{"compound": "phase V sodium sulfate", "method": "PBE", "volume [Å³/atom]": 13.2, "expt.": "volume = 12.67 Å³/atom (diffraction)"}
{"compound": "ZrScHg6", "space_group": "P-6m2", "method": "MACE-MPA-0 (machine-learned potential)", "volume [Å³/atom]": 22.1}
{"compound": "KLiBi2O6", "space_group": "R32", "method": "AM05", "volume [Å³/atom]": 13.7}
{"compound": "rock-salt thorium mononitride", "space_group": "No. 225", "method": "MACE-MPA-0 (machine-learned potential)", "volume [Å³/atom]": 17.4, "expt.": "volume = 17.01 Å³/atom (diffraction)"}
{"compound": "CuInF4", "space_group": "Cmmm", "method": "PBE", "volume [Å³/atom]": 14.7}
{"compound": "Cd₄Se₃S", "space_group": "No. 215", "method": "PBEsol", "volume [Å³/atom]": 27.1}
{"compound": "CdHg₂STe₂", "space_group": "No. 156", "method": "Stillinger-Weber (force field)", "volume [Å³/atom]": 30.6}
{"compound": "Hg₂SeS", "space_group": "No. 115", "method": "PET-MAD-S 1.6 (machine-learned potential)", "volume [Å³/atom]": 27.9}
{"compound": "SbBr3", "space_group": "C2/m", "method": "LDA", "volume [Å³/atom]": 31.1, "expt.": "SbBr3 (P212121): volume = 34.39 Å³/atom (diffraction)"}
{"compound": "GaAlP₂", "space_group": "No. 160", "method": "SevenNet-l3i5+D3(BJ) (machine-learned potential)", "volume [Å³/atom]": 20.1}
{"compound": "CuAu-ordered InGaSb₂", "method": "PBEsol", "volume [Å³/atom]": 31.4}
{"compound": "β-tin germanium", "method": "PBE", "volume [Å³/atom]": 19.4, "expt.": "Ge (Fd-3m): volume = 22.63 Å³/atom (diffraction)"}
{"compound": "H₄MnO₂BrCl", "space_group": "No. 8", "method": "r²SCAN", "remark": "not the ground state", "volume [Å³/atom]": 13.8}
{"compound": "high quartz (silica)", "method": "WC", "volume [Å³/atom]": 13.9, "expt.": "volume = 13.23 Å³/atom (diffraction)"}
{"compound": "In₆AlGaTe₈", "space_group": "No. 38", "method": "PBE", "volume [Å³/atom]": 33.1}
{"compound": "Hg2TeSe", "space_group": "P-4m2", "method": "revPBE+D3(BJ)", "volume [Å³/atom]": 31.9}